DFT results

PBEsol gives a neutral Si-site vacancy (V_Si) (site 2 of 5) in SnSi5 (space group P-3m1) (cell size N_atoms = 36) an electronic density of states near the Fermi level (within about 0.4 eV) of 0.187 states/eV per atom.

r2SCAN+rVV10 gives an ultrathin sheet of ordered GeS0.5Se0.5 (space group P21/m) (1-layer) an ionization potential of 4.76 eV. In the lab, GeS0.5Se0.5 (alloy, Pnma) shows an ionisation energy of 5.6 eV (XPS).

rigid-ion Morse (force field) predicts that the (11-20) ordered Mg0.5Zn0.5O surface (space group R3m) (8.2-Å-thick slab) has a specific surface energy of 1.28 J m-2.

SevenNet-0 (machine-learned potential) gives a neutral Nb-site vacancy (v_Nb) (site 1 of 3) in NbVN2 (space group P-6) (36-atom supercell, elemental reference states) a defect formation enthalpy ΔH_f of 1.04 eV.

r2SCAN+D3(BJ) gives an ultrathin sheet of GaS (gallium(II) sulfide) (space group P-6m2) (1-layer) a conduction band minimum below the vacuum level of 3.63 eV.

PBEsol gives the (11-20) facet of GaN (gallium nitride) (space group R-3m) (7.9-Å-thick slab) a specific surface energy of 1.71 J m-2.

PBE gives the (0 1 0) facet of Ta2O5 (tantala) (space group Pmmn) (13.0-Å-thick slab) a calculated E_g (direct) of 2.080 eV. When bulk Ta2O5 (Amm2) is measured, the band gap is 4.0 eV (powder, diffuse reflectance).

PW91 gives the (0 1 0) WRuO4 surface (space group Cmmm) (10.3-Å-thick slab) an electronic density of states near the Fermi level (within about 0.2 eV) of 0.480 states/eV per atom.